Within LDA, trigonal Hf4Al2CN (#164) (under biaxial strain of +1.5% in the (0001) plane) is found to have a calculated band gap of 0.0 eV. cubic Ca3AsBr3 (#221) was studied in GGA-PBEsol (remark: without LO-TO splitting), where its highest zone-center phonon frequency equals 199 cm-1. A two-dimensional structure of W2Se3Te (uniaxial strain εyy = +3%, y in-plane and ⊥ shortest lattice vector) was studied in GGA-PBEsol, where its transverse strain in the plane equals -0.439 %. Within WC, trigonal YScGaN3 (#156) (under biaxial strain of +1.5% in the (0001) plane) is found to have a volume of 12 Å³/atom. hexagonal ThAu2 (#191) was studied in MACE-MPA-0 (machine-learned potential), where its volume equals 23 Å³/atom. In the lab, ThAu2 (P6/mmm) shows a volume of 22.06 Å³/atom (diffraction). Within r²SCAN, orthorhombic Pb3ZrTi2O9 (#65) (at 6 gigapascals) is found to have a volume of 13 Å³/atom. Within GLLB-SC, monoclinic Ge3Si13 (#8) is found to have a hole mass (harmonic mean over directions) of 0.213 m_e. Within GGA-PBEsol, rhombohedral Ta3MoO6 (#146) (uniaxial strain ∥ [0001]: +0.5%) is found to have a lattice constant a of 4.816 Å, a lattice constant c of 16.66 Å, a density of 10.94 g/cm³, a mean distance to the nearest neighbour of 2.090 Å, a shortest distance from Mo to its first shell of neighbours of 2.115 Å and a longest distance from Mo to its first shell of neighbours of 2.148 Å.